Calculated properties

With r2SCAN, we obtain for CaPtH3 (C2/c) a formation energy relative to the convex hull of 0.0 meV/atom, a cohesive energy of 3.61 eV per atom, a D_calc of 6.98 g/cm3 and a SOC-corrected formation energy of -0.641 eV per atom. With r2SCAN, we obtain for CaFe4Ge6 (I-42m) a D_calc of 6.70 g/cm3. Calculations on ζ-V2O5 with HSE06 yield a calculated E_gap of 2.85 eV. Experiment gives V2O5 (orthorhombic Pmmn) an optical gap of 2.11 eV (powder, 300 K, UV-vis diffuse reflectance). Calculations on RbOsH2Cl8 (P-1) with r2SCAN+rVV10 shifted to the HSE06 gap yield a calculated absorption onset relative to the band gap of 0.00 eV, an optical absorption edge at 10 μm⁻¹ (direct transitions only) of 2.44 eV, a coefficient of direct absorption for 589 nm light of 0.00 per μm and a maximum theoretical PV efficiency for a 0.5-micrometer-thick absorber (direct absorption only) of 15.8 %.